DFT results

compound, symmetry, case, functional, result, observed
Ga1 H1 Si1 Sr1, "P3m1, trigonal", +2.4% equibiaxial strain in (0001), PBEsol, shear modulus (Hill average) 42.14 GPa; Young's modulus (Hill average) 97.28 GPa; elastic constant C11 131.5 GPa; elastic constant C12 23.53 GPa; elastic constant C13 20.85 GPa, -
rock-salt PbSe, -, -, PBEsol, shear modulus (Hill average) 29.49 GPa; Young's modulus (Hill average) 74.78 GPa; elastic constant C11 135.5 GPa; elastic constant C12 12.86 GPa; elastic constant C44 17.18 GPa; Poisson's ratio (Hill average) 0.268, "shear modulus = 25.9 GPa (clausthalite), Young's modulus = 64.8 GPa, C11 = 117.8 GPa (cubic, single crystal, 298 K), C12 = 19.3 GPa (rock salt, 298 K), C44 = 16.42 GPa (rock salt, 195.8 K), Poisson's ratio = 0.28"
Al1 As1 In2 P2, "P3m1, trigonal", -, MACE-MPA-0 (machine-learned potential), shear modulus (Hill average) 27.95 GPa; Young's modulus (Hill average) 73.74 GPa; elastic constant C11 116.7 GPa; elastic constant C12 49.82 GPa; elastic constant C13 38.44 GPa; elastic constant C33 125.4 GPa, -
ordered Na0.25Li0.75I, "Pm-3m, cubic", -, PBEsol, shear modulus (Hill average) 12.80 GPa; Young's modulus (Hill average) 31.89 GPa; highest zone-centre vibration of the computed cell 182.4 cm⁻¹; energy of mixing from NaI and LiI in the Fm-3m structure 21.58 meV/atom; Poisson's ratio (Hill average) 0.245; longitudinal speed of sound in a polycrystal 3.033 km/s, -
ordered Zn0.5Hg0.5Te, "P-4m2, tetragonal", -, PBE, shear modulus (Hill average) 16.27 GPa; Young's modulus (Hill average) 42.72 GPa; highest zone-centre vibration of the computed cell 157.9 cm⁻¹; Poisson's ratio (Hill average) 0.313; longitudinal speed of sound in a polycrystal 3.020 km/s; transverse speed of sound in a polycrystal 1.576 km/s, -
rock-salt SnTe, Fm-3m, -, PBE, shear modulus (Hill average) 22.08 GPa; Young's modulus (Hill average) 55.49 GPa; elastic constant C11 113.2 GPa; elastic constant C12 0.43 GPa; elastic constant C44 10.37 GPa; Poisson's ratio (Hill average) 0.257, "shear modulus = 20.8 GPa (isotropic average of measured elastic constants), Young's modulus = 51.2 GPa (ultrasonic pulse echo), C11 = 112.5 GPa (298 K), C12 = 7.5 GPa (298 K), C44 = 9.69 GPa (298 K), Poisson's ratio = 0.3 (ultrasonic pulse echo)"
rock-salt PbTe, -, -, PBEsol, shear modulus (Hill average) 27.12 GPa; Young's modulus (Hill average) 67.77 GPa; elastic constant C11 125.6 GPa; elastic constant C12 4.72 GPa; elastic constant C44 14.79 GPa; highest zone-centre vibration of the computed cell 81.36 cm⁻¹, "shear modulus = 21.1 GPa (300 K, ultrasonic pulse-echo), Young's modulus = 54.1 GPa (300 K, ultrasonic pulse-echo), C11 = 107.95 GPa (altaite, 298 K), C12 = 7.7 GPa (altaite, 298 K), C44 = 13.22 GPa (single crystal, 300 K)"
L21 MgNi2Sn, -, -, PET-OMAD-S (machine-learned potential), shear modulus (Hill average) 49.13 GPa; Young's modulus (Hill average) 129.8 GPa; elastic constant C11 150.0 GPa; elastic constant C12 105.7 GPa; elastic constant C44 83.06 GPa; Poisson's ratio (Hill average) 0.320, -